| Compound | Symmetry | Method | Result | experimental value |
|---|---|---|---|---|
| TiScGe | I4/mmm, tetragonal | DFT (r2SCAN) | free-carrier plasma energy without interband screening 2.84 eV; lowest bare plasma energy over all polarisations 2.39 eV; lowest-energy plasmon 16.17 eV; solar-weighted absorptance of an optically thick sample 51 %; daylight transmittance of a 10 nm film 24 %; spectral width of the indefinite-permittivity range 0.00 eV | - |
| In | P63/mmc | DFT (r2SCAN) | free-carrier plasma energy without interband screening 9.35 eV; lowest bare plasma energy over all polarisations 9.07 eV; lowest-energy plasmon 11.11 eV; localized surface plasmon resonance quality factor −ε1/ε2 at 633 nm 3.4; solar-weighted absorptance of an optically thick sample 9 %; daylight transmittance of a 10 nm film 15 % | In (I4/mmm): plasma energy 10.9 eV (unrestricted Drude plus two-Lorentz fit) |